[DFT (PBEsol)] h-tungsten trioxide (P6/mmm): a-axis lattice constant = 7.389 angstrom, c-axis length = 3.800 angstrom; vs lab value: a = 7.298, c = 3.899 Å (powder, diffraction)
[DFT-LDA] ScGeNbO6 (P42nm): calculated max. energy gap near EF = 1.935 eV, calculated gap between the highest occupied and lowest unoccupied levels = 1.935 eV
[vdW-DF3-opt1] Ga3Ti2 (1 0 0) (P4/m), 21.7 Å thick layer: calculated band gap = 0.00 eV
[MACE-MPA-0 (machine-learned potential)] Al2Ga3As2Sb3 (I-4m2): arithmetic mean of the Voigt and Reuss shear moduli = 27.61 GPa, E_Hill = 70.78 GPa, c11 = 96.33 GPa, c12 = 21.98 GPa, c13 = 42.98 GPa, c33 = 77.56 GPa
[HSE06 hybrid DFT] tin niobate (C2/c): calculated max. energy gap near EF = 2.656 eV, calculated gap between the highest occupied and lowest unoccupied levels = 2.656 eV; vs lab value: optical gap 2.3 eV (powder, diffuse reflectance)
[rVV10] Pt2SnO6 (C2/m), 2D form, number of layers: 2: ionization energy = 7.26 eV
[r2SCAN meta-GGA] PtAl8 (I4/mmm), Ir substituting for Pt, 1 in 8: a-axis lattice constant = 8.402 angstrom, c-axis length = 3.942 angstrom, average nearest-neighbor distance at the 12-coordinate dopant site = 2.735 angstrom, per-atom volume change ΔV/V0 = -0.211 %
[rVV10] UFeSi (Pnma): electronic density of states near the Fermi level (within about 0.4 eV) = 1.532 states/eV per atom
[mBEEF] HfCo2Si2 (I4/mmm), Bi dopant on a Si site, site fraction 1/10: electronic density of states near the Fermi level (within about 0.4 eV) = 0.504 states/eV per atom
[DFT (PBEsol)] Nb2AlC MAX phase (P63/mmc), Bi substituting for Al, 1 in 8: substitution energy E_sub = 1.29 eV
[DFT (PBEsol)] Sn3Ag2Se8 (C2/m), neutral Ag vacancy defect, cell size N_atoms = 26: average nearest-neighbor outward relaxation at the defect site = -0.058 angstrom, largest displacement of a host atom = 0.949 angstrom
[PET-MAD-S 1.6 (machine-learned potential)] FrLiMgTe2 (I-4m2): enthalpy of formation = -1.24 eV per atom
[rev-vdW-DF2+U+SOC] Ni2TbGe2 (I4/mmm): net magnetization = 1.22 Bohr magnetons per atom
[HSE06+D3(BJ)] NbWSnS6 (Cm): calculated band gap = 0.00 eV
[r2SCAN meta-GGA] Pt3SeTe5 (10-10) (P31m), 12.1 Å thick layer: electronic density of states near the Fermi level (within about 0.2 eV) = 0.351 states/eV per atom
[HISS] D019 Co3W (P63/mmc), Mo dopant on a Co site, site fraction 1/18: net spin magnetisation per cell = 29.3 μB, maximum spin magnetic moment on a single atom = 2.070 μB